Computed values

HSE06 predicts that Mg₄NiTl (I422) has a V/N of 20.3 Å³/atom.
r²SCAN predicts that ordered W₀.₅Mo₀.₅Pt (I4/mmm) has a V/N of 15.2 Å³/atom.
HISS+SOC predicts that Mg₂HgSSe₂ (P3m1) has a V/N of 25.7 Å³/atom.
MACE-MPA-0 (machine-learned potential) predicts that Sn₃SiGe₃C₃ (Cm) has a V/N of 17.8 Å³/atom.
LDA predicts that Zr₂Ga (I4/mcm) has a V/N of 19.2 Å³/atom. Measurements on it find a volume of 20.39 Å³/atom (diffraction).
vdW-DF gives Mg2Pd3Sb (P-3m1) (-2.4% biaxial strain in the (0001) plane) a V/N of 17.6 Å³/atom.
PBEsol+D3(BJ) gives Ba₂LuPO₆ (Fm3̄m) ((001) in-plane biaxial strain of +1.6%) a V/N of 12.6 Å³/atom.
MACE-MPA-0 (machine-learned potential) gives monoclinic lithium manganese(III) oxide (remark: not the ground state) a V/N of 9.8 Å³/atom. In experiments on LiMnO2 (Pmmn), the volume is 9.23 Å³/atom (diffraction).